Simulation summary

ordered Si3.5Ge0.5C3 (R3m), at 4 gigapascals by r²SCAN+rVV10 -> V/N 11.5 A^3/atom
ordered W0.5Mo0.5Se2 (P-6m2) by PBE+D3(BJ) -> E_f -0.62 eV per atom
α-cristobalite silicon(IV) oxide by non-SCC DFTB (tight binding) -> relative energy vs. the C2/c polymorph -1.62 meV atom⁻¹
ordered AlTa0.5Nb0.5S4 (C2) by r2SCAN -> calculated direct gap E_g,dir 1.852 eV
ordered In0.5Ga0.5N (Cm), under biaxial strain of +1.2% in the (010) plane by PBEsol -> strain energy E_s 3.314 meV atom⁻¹, average in-plane stress (tensile positive) 3.657 GPa
MgCdSnGeO6 (R3) by SevenNet-0 (machine-learned potential) -> E_f -1.74 eV per atom
KMgP (P4/nmm) by PBEsol (remark: without LO-TO splitting) -> maximum zone-center phonon frequency (no LO-TO splitting) 342 cm^-1
ordered ZnGa0.5Al1.5O4 (Cm), uniaxial strain ε = -3% along [001] by LDA -> calculated direct gap E_g,dir 2.128 eV
GeTiO4 (F-43m), on the lattice of GeSiO4 by LDA -> calculated direct gap E_g,dir 5.321 eV
Tl2SbBi (P4/mmm) by PBE -> density of electronic states g(E) within roughly 0.2 eV on either side of the Fermi level 0.467 states/eV per atom
GaAl2P3 (I-4m2), under biaxial strain of +1% in the (100) plane by rSCAN (remark: doubtful) -> average electron effective mass 0.34 mₑ
GePbCSn (P3m1) by PBEsol -> density of electronic states g(E) within roughly 0.2 eV on either side of the Fermi level 0.311 states/eV per atom
Fe2Co5Ni (P4/mmm) by r2SCAN (remark: doubtful: it includes the strain energy of another functional's geometry) -> E_f 0.01 eV per atom
HfSSe (P3m1) by rev-vdW-DF2 -> V/N 23.2 A^3/atom
galena (lead sulphide) (Fm-3m), +2.4% strain along the [001] axis, no transverse cell relaxation by GW (G₀W₀@PBEsol) -> calculated band gap E_g 0.82 eV [experiment: unstrained PbS (cubic, Fm-3m): band gap 0.41 eV (298 K)]
Al3B5N8 (Cm), uniaxial strain ε = +1% along [100] by PBEsol -> V/N 7.6 A^3/atom
TiTaNbN3 (P3m1) by BLYP (remark: doubtful: it includes the strain energy of another functional's geometry) -> E_f -1.32 eV per atom
InGa3As4 (Cm), +1.6% biaxial strain in the (100) plane by optB88-vdW -> calculated band gap E_g 0.00 eV [experiment: In0.25Ga0.75As (alloy, F-43m): band gap 1.18 eV (film, strained on GaAs, optical measurement)]
BaPbHf2O6 (P4/mmm), under biaxial strain of -3% in the (001) plane by LDA -> V/N 13.0 A^3/atom
beta-dilithium sulfate (P2_1/c), uniaxial strain ε = -2.25% along [010] by r2SCAN -> V/N 11.6 A^3/atom [experiment: unstrained Li2SO4 (P21/c): volume 11.70 Å³/atom (diffraction)]
VPt2Se4Te2 (P-3m1), at 4 GPa by vdW-DF-cx -> density of electronic states g(E) within roughly 0.2 eV on either side of the Fermi level 0.468 states/eV per atom, degree of spin polarisation around E_F 68.21 %, largest single-site spin moment (m_max) 1.686 μ_B
beta-gallium monosulfide (P6_3/mmc), under biaxial strain of +4.5% in the (0001) plane by PET-OMAD-S+D3(BJ) (machine-learned potential) -> V/N 21.6 A^3/atom [experiment: unstrained GaS (P63/mmc): volume 21.57 Å³/atom (diffraction)]
Ca6MnN5 (P63/mcm), spins ferromagnetic by PBE -> largest single-site spin moment (m_max) 1.708 μ_B
VTaSi4 (Amm2) by PBEsol -> density of electronic states g(E) within roughly 0.2 eV on either side of the Fermi level 0.561 states/eV per atom